DFT results

Task: estimate the PBEsol result for CsK2ScP2O8 (space group P-3m1) (-2.4% uniaxial strain along [11-20]) (remark: without LO-TO splitting).
Answer: highest Γ-point phonon frequency 1139 cm^-1

Q: What does r2SCAN give for rhombohedral In$_{4}$Ga$_{3}$P$_{3}$As$_{4}$ (space group No. 160) (uniaxially strained by -3% along [0001])?
A: The strain energy is 8.608 meV/atom and the axial stress under uniaxial loading (tensile positive) is -3.665 GPa.

Experiment gives Ga (Cmcm) at ambient pressure a volume of 18.68 Å³/atom (257 K, diffraction).
Task: estimate the LDA result for rhombohedral Ga (space group No. 166) (under 3 GPa).
Answer: volume per atom 20.1 Å³ per atom

Task: estimate the MACE-MPA-0 (machine-learned potential) result for tetragonal HfAu$_{4}$ (space group No. 87).
Answer: c$_{44}$ 43.36 GPa, Poisson's ratio (Voigt–Reuss–Hill average) 0.397, longitudinal sound speed in the polycrystalline material 3.364 km s⁻¹, shear sound speed (polycrystalline) 1.389 km s⁻¹ and Debye temperature (elastic) 178.0 K

Task: estimate the r2SCAN result for CaPbTe2 (space group R-3m) (remark: without LO-TO splitting).
Answer: highest Γ-point phonon frequency 174 cm^-1

Task: estimate the PBEsol result for monoclinic CaGeSe$_{2}$ (space group No. 6).
Answer: volume per atom 24.1 Å³ per atom

Q: What does r²SCANh give for calcium titanate-type MgAl$_{2}$O$_{4}$?
A: The calculated band-gap energy is 7.09 eV.

Q: What does HSE06 give for trigonal Si$_{3}$C (space group No. 164)?
A: The lowest zone-center optical phonon frequency (negative if imaginary) is 89.23 cm^-1.

Task: estimate the r²SCAN+D3(BJ) result for ZnBiI (space group Cmcm) (-0.8% uniaxial strain along [001]).
Answer: maximum first-shell bond length around zinc 2.696 Å and ⟨ε$_{⊥}$⟩ 0.323 %

Task: estimate the CHGNet 0.3.0 (machine-learned potential) result for Zn4S3Se (space group P-4m2) (at 8 GPa) (remark: without LO-TO splitting).
Answer: highest Γ-point phonon frequency 363 cm^-1

Task: estimate the HSE06 result for hexagonal CaAuAs (space group No. 187) (uniaxially strained by +3% along [1-100]) (remark: without LO-TO splitting).
Answer: highest Γ-point phonon frequency 179 cm^-1

Task: estimate the SOGGA result for CaGa2S3Se (space group P1).
Answer: volume per atom 22.6 Å³ per atom

Task: estimate the AM05 result for orthorhombic ZrSi$_{2}$C$_{3}$ (space group No. 44) (uniaxially strained by -1.5% along [010]).
Answer: calculated band-gap energy 0.36 eV

Q: What does rVV10 give for rhombohedral NbBSe (space group No. 166)?
A: The enthalpy of formation is -0.76 eV per atom.

Task: estimate the r2SCAN result for cubic CuSnBi (space group No. 216).
Answer: lowest zone-center optical phonon frequency (negative if imaginary) 73.10 cm^-1

Q: What does HSE06 give for tetragonal Sr$_{4}$SnP (space group No. 123) (remark: doubtful: it includes the strain energy of another functional's geometry)?
A: The enthalpy of formation is -0.76 eV per atom.

Task: estimate the SCAN result for cubic ZrIrAuIn (space group No. 216).
Answer: density of states within about 0.2 eV of the Fermi energy 0.559 states/eV per atom and average electron speed at the Fermi level 5.357 10⁵ m/s

Task: estimate the r2SCAN result for orthorhombic Pb$_{3}$Ge$_{2}$Se$_{2}$Te$_{3}$ (space group No. 44) (remark: without LO-TO splitting).
Answer: highest Γ-point phonon frequency 170 cm^-1

Q: What does rev-vdW-DF2 give for tetragonal CuGa$_{3}$Sb$_{2}$Te$_{2}$ (space group No. 115)?
A: The enthalpy of formation is -0.18 eV per atom.

Q: What does r2SCAN give for monoclinic Y$_{10}$PN (space group No. 10) (+2% isotropic strain within the (001) plane) (remark: without LO-TO splitting)?
A: The highest Γ-point phonon frequency is 370 cm^-1.

Task: estimate the rSCAN result for Ag3LuBr6 (space group R3).
Answer: calculated band-gap energy 2.51 eV

Task: estimate the PET-MAD-S 1.6 (machine-learned potential) result for hexagonal TiTaNb$_{4}$N$_{6}$ (space group No. 187).
Answer: lowest zone-center optical phonon frequency (negative if imaginary) 83.60 cm^-1

Q: What does r2SCAN give for orthorhombic TiWPtAl$_{3}$ (space group No. 38) (uniaxially strained by -1% along [010])?
A: The maximum first-shell bond length around tungsten is 3.015 Å and the ⟨ε$_{⊥}$⟩ is 0.392 %.

In experiments on Ta2C (P-3m1), the resistivity is 49 μΩ cm (293 K).
Task: estimate the PBEsol result for α-Ta$_{2}$C.
Answer: bulk resistivity at room temperature 14.7 μΩ-cm

Task: estimate the MS1 result for Mg2Si2P3Bi (space group C2).
Answer: volume per atom 23.3 Å³ per atom

Q: What does r²SCAN-L give for LaNi2B2C (space group I4/mmm)?
A: The density of states within about 0.2 eV of the Fermi energy is 0.383 states/eV per atom.

Q: What does r²SCAN+D3(BJ) give for monoclinic In$_{2}$SiGeS$_{6}$ (space group No. 8)?
A: The Hill-averaged shear modulus G$_{H}$ is 18.59 GPa, the isotropic Young's modulus in the Voigt–Reuss–Hill (VRH) scheme is 46.97 GPa, the maximum zone-centre vibrational frequency of the computational cell is 556.1 cm^-1, the mixing enthalpy with respect to C2/m InGeS$_{3}$ and C2/m InSiS$_{3}$ is 0.961 meV/atom and the Poisson's ratio (Voigt–Reuss–Hill average) is 0.264.

Experiment gives CaMgC2O6 (R-3) a volume of 10.65 Å³/atom (diffraction).
Q: What does vdW-DF3-opt1 give for dolomite (CaMgC$_{2}$O$_{6}$)?
A: The volume per atom is 10.6 Å³ per atom.

Q: What does SOGGA give for monoclinic Zr$_{4}$Mo (space group No. 12) (at the lattice parameters of Ta$_{4}$Mo)?
A: The density of states within about 0.2 eV of the Fermi energy is 1.150 states/eV per atom.

Q: What does r²SCAN+rVV10 give for monoclinic Mg$_{3}$VO$_{4}$ (space group No. 13)?
A: The electron band mass is 0.38 m₀.

Task: estimate the BEEF-vdW result for triclinic Hf$_{2}$Se$_{4}$I$_{3}$Br (space group No. 1).
Answer: harmonic mean of the directional hole effective masses 2.370 m₀ and mixing enthalpy with respect to C2/m HfSe$_{2}$I$_{2}$ and C2/m HfSe$_{2}$Br$_{2}$ 4.487 meV/atom

Task: estimate the PBEsol result for orthorhombic Al$_{2}$PAs (space group No. 26).
Answer: lowest zone-center optical phonon frequency (negative if imaginary) 70.51 cm^-1, average lattice thermal conductivity at 300 K 37.39 W m⁻¹ K⁻¹ and directionally averaged lattice thermal conductivity at 300 K without isotope scattering 37.39 W m⁻¹ K⁻¹